Simulation summary

| Compound | Space group | Functional | Result | experiment |
|---|---|---|---|---|
| monoclinic Cu$_{2}$HfSeTe$_{2}$ | C2/m, No. 12 | r2SCAN | shear modulus 25.7 GPa; Young's modulus 65.5 GPa; Poisson ratio 0.27; density 7.42 g/cm³; hydrostatic bulk modulus 46.4 GPa; universal anisotropy index 0.40 | - |
| monoclinic Co$_{2}$Sc$_{2}$V | C2/c, No. 15 | r2SCAN | volume 15.9 Å³ per atom | - |
| trigonal CaCl$_{6}$KU | P$\bar{3}$1c, No. 163 | r²SCAN+U | magnetisation 0.12 T | - |
| cubic Cl$_{2}$Co | I$\bar{4}$3m, No. 217 | r²SCAN+U+rVV10 | energy of formation -0.95 eV per atom | Cl2Co (R-3m): formation enthalpy = -313 kJ/mol (298 K, assessed thermochemical data) |
| spinel Cr$_{2}$CuSe$_{4}$ | - | r2SCAN | states at the Fermi level per eV per atom of its element (Cu 3d) 0.31; states at the Fermi level per eV per atom of its element (Cr 3d) 0.22; states at the Fermi level per eV per atom of its element (Se 4p) 0.38 | - |
| orthorhombic Fe$_{10}$Mo$_{2}$Y | Immm, No. 71 | r2SCAN | energy of formation 0.06 eV per atom | - |
| tetragonal AgFSeSn | P4/nmm, No. 129 | r2SCAN | hole mass (in the ab plane) 0.38 m_e; hole mass (along c) 22 m_e | - |
| rhombohedral BrF$_{6}$Rb | R$\bar{3}$, No. 148 | r2SCAN | energy of formation -1.58 eV per atom | - |
| hexagonal I$_{3}$Mo | P6$_{3}$/mcm, No. 193 | r²SCAN+U+rVV10 | mean spins with what they induce (Mo) 3 μB | - |
| orthorhombic ClH$_{3}$O$_{4}$S | Pnma, No. 62 | r²SCAN with spin–orbit coupling | valence spin splitting 0.00 meV; valence spin splitting coefficient α 0.00 eV Å; conduction spin splitting 0.00 meV; conduction spin splitting coefficient α 0.00 eV Å | - |
| monoclinic Bi$_{2}$F$_{8}$Pd | C2/m, No. 12 | r²SCAN+rVV10 | calculated least direct gap 2.19 eV; calculated band gap with spin-orbit coupling 1.99 eV | - |
| monoclinic NpO$_{6}$PuTl | C2/m, No. 12 | r²SCAN+U | electrons per atom (filled shells, Tl 6s) 1.9; band centre from the valence band top (filled shells, Tl 6s) -3.60 eV; electrons per atom (filled shells, Tl 6p) 0.3; band centre from the valence band top (filled shells, Tl 6p) -2.63 eV; electrons per atom (filled shells, Np 6d) 1.6; band centre from the valence band top (filled shells, Np 6d) -3.60 eV | - |